Within DFT-PBE, a sheet of AlCl3 (+2% biaxial strain in its plane) is found to have a m_h* (harmonic average over directions) of 2.310 m_0, a strain energy of 4.261 meV per atom and an average in-plane stress (tensile positive) of 0.998 N/m. LiNaS2 (No. 194) (+1.5% biaxial strain in the (0001) plane) was studied in DFT-PBE, where its calculated lowest direct band-gap energy E_dir equals 0.987 eV. Within rev-vdW-DF2, TiPbS3 (No. 160) is found to have a calculated electronic band gap of 0.00 eV. Within GFN1-xTB (tight binding), GeSiC2 (P-6m2) (at 4 GPa) (remark: doubtful: it relaxed to a cell whose proportions differ from the given one's by over 8%) is found to have an average volume per atom of 15.5 A^3/atom. CaCd2As2 (P-3m1) (+3% biaxial strain in the (0001) plane) was studied in DFT-PBE, where its average volume per atom equals 25.8 A^3/atom. Experiment gives unstrained CaCd2As2 (P-3m1) a volume of 23.99 Å³/atom (diffraction). Within DFT-r2SCAN, Nb2Cr2BaO9 (No. 36) is found to have a net magnetic moment μ of 0.43 μ_B/atom. ZrTiO4 (Pmn21) (-1.6% biaxial strain in the (010) plane) was studied in rigid-ion Morse (force field), where its average volume per atom equals 19.0 A^3/atom. alpha-quartz SiO2 was studied in AM05, where its total energy with respect to the Cmcm structure equals -39.29 meV per atom. Within DFT-PBEsol, W2NbTa (No. 10) is found to have an average volume per atom of 16.5 A^3/atom. Within DFT-r2SCAN, TiSiO4 (No. 4) (remark: doubtful: it includes the strain energy of another functional's geometry) is found to have a formation energy from the elements of -3.10 eV/atom. Within DFT-PBE, a sheet of Sc2SeTe2 (-1.2% uniaxial strain in its plane, at right angles to a shortest lattice vector) (remark: doubtful) is found to have an electron effective mass m* of 0.53 m_0. Within rigid-ion Morse (force field), Ti2SrBaO6 (No. 38) (remark: doubtful) is found to have a ΔE vs. Pmm2 order of 2.656 meV per atom. TiHf5N6 (No. 123) was studied in rVV10, where its calculated electronic band gap equals 0.00 eV. Within DFT-PBE, CdO (No. 225) (+1.6% uniaxial strain along [110]) is found to have a calculated density of 7.756 g/cm³, a ⟨d_NN⟩ of 2.377 angstrom, a shortest O nearest-neighbour distance of 2.377 angstrom, a longest O–neighbour distance in the first coordination sphere of 2.405 angstrom and an average lateral strain of -0.536 %. In experiments on unstrained CdO (halite, Fm-3m), the density is 8.27 g/cm³ (calculated from molar volume). Within TPSS, zeta′-SnAu5 (remark: doubtful: it includes the strain energy of another functional's geometry) is found to have a formation energy from the elements of -0.07 eV/atom. As measured, it has a formation enthalpy of -34.8 kJ/mol, or -0.0601 eV/atom (ζ′, hcp). Sn2Ge2SeSTe2 (No. 6) (+1.5% biaxial strain in the (001) plane) was studied in HSEsol (remark: doubtful: the step to a band edge, which was taken from another method's bands, may not hold here), where its calculated electronic band gap equals 0.63 eV. YbMg2Bi2 (P-3m1) (+1.2% biaxial strain in the (0001) plane) was studied in DFT-PBE, where its a-axis length equals 4.823 angstrom, its length of lattice vector c equals 7.604 angstrom, its calculated density equals 6.935 g/cm³, its ⟨d_NN⟩ equals 3.036 angstrom, its shortest Bi nearest-neighbour distance equals 2.968 angstrom and its longest Bi–neighbour distance in the first coordination sphere equals 3.309 angstrom. When unstrained YbMg2Bi2 (P-3m1) is measured, a = 4.732, c = 7.652 Å (single crystal, single-crystal X-ray diffraction at 200 K). Within SevenNet-0+D3(BJ) (machine-learned potential), WTiAg2O6 (No. 146) (at 6 GPa) is found to have an average volume per atom of 12.4 A^3/atom. Within DFT-r2SCAN, rhombohedral BiAlO3 (R3c) (+2% biaxial strain in the (0001) plane) is found to have a strain energy of 10.64 meV per atom and a mean in-plane normal stress in the tension-positive convention of 7.852 GPa. In4Ga2P3As3 (Cm) (-2% uniaxial strain along [001]) was studied in DFT-PBEsol, where its average volume per atom equals 24.7 A^3/atom. GeSi7 (No. 215) (-1% uniaxial strain along [111]) was studied in DFT-PBE, where its average volume per atom equals 20.6 A^3/atom. Within CHGNet 0.3.0 (machine-learned potential), B2 CoAl (Pm-3m) (+0.5% biaxial strain in the (001) plane) (remark: without LO-TO splitting) is found to have a highest-frequency Γ mode without LO–TO splitting of 212 cm^-1. tetragonal perovskite TiPbO3 (-2.25% uniaxial strain along [001], other dimensions held) was studied in DFT-PBE, where its strain energy equals 1.439 meV per atom and its uniaxial normal stress (compression negative) equals -1.022 GPa. Within DFT-PBEsol, AlInN2 (No. 156) is found to have an a-axis length of 3.307 angstrom, a length of lattice vector c of 5.449 angstrom, a calculated density of 5.464 g/cm³ and a ⟨d_NN⟩ of 1.953 angstrom. Within MEAM (force field), Co3Fe (No. 123) (+2% biaxial strain in the (001) plane) is found to have a strain energy of 9.475 meV per atom and a mean in-plane normal stress in the tension-positive convention of 2.191 GPa. NbZr2HfO8 (No. 8) was studied in SevenNet-0 (machine-learned potential), where its Voigt–Reuss–Hill shear modulus equals 28.12 GPa, its Young's modulus (Voigt–Reuss–Hill average) equals 79.44 GPa, its Poisson's ratio (Hill) equals 0.413, its longitudinal sound velocity v_l (polycrystalline) equals 5.823 km/s, its shear sound speed (polycrystalline) equals 2.246 km/s and its Debye temperature from elastic constants equals 311.3 K. Within HSE06@PBE, SiC (P63mc) (started as P63mc (form 1)) is found to have a calculated lowest direct band-gap energy E_dir of 4.136 eV. When SiC (cubic, F-43m) is measured, the smallest direct gap is 6.0 eV (300 K). SrCaO2 (R-3m) was studied in HSE06@PBE, where its calculated lowest direct band-gap energy E_dir equals 5.397 eV. Within DFT-PBE, Ga2Al2GeO8 (Cm) is found to have an a-axis length of 12.16 angstrom, a lattice parameter b of 2.995 angstrom, a length of lattice vector c of 9.389 angstrom, a calculated density of 4.667 g/cm³, a ⟨d_NN⟩ of 1.844 angstrom and a lattice parameter β (conventional cell) of 124.9 deg. Al4InScN6 (No. 8) (+3% biaxial strain in the (001) plane, other dimensions held) was studied in DFT-PBE, where its ⟨d_NN⟩ equals 1.982 angstrom, its shortest N nearest-neighbour distance equals 1.933 angstrom and its longest N–neighbour distance in the first coordination sphere equals 2.257 angstrom. Within PET-OMat-S (machine-learned potential), Sn2CuPt (No. 164) is found to have a C44 of 37.99 GPa, a Poisson's ratio (Hill) of 0.391, a longitudinal sound velocity v_l (polycrystalline) of 3.549 km/s, a shear sound speed (polycrystalline) of 1.500 km/s and a Debye temperature from elastic constants of 185.7 K. ZrGe2SiO8 (C2) was studied in DFT-PBE, where its mean distance between the zirconium site and the 4 closest atoms equals 1.966 angstrom.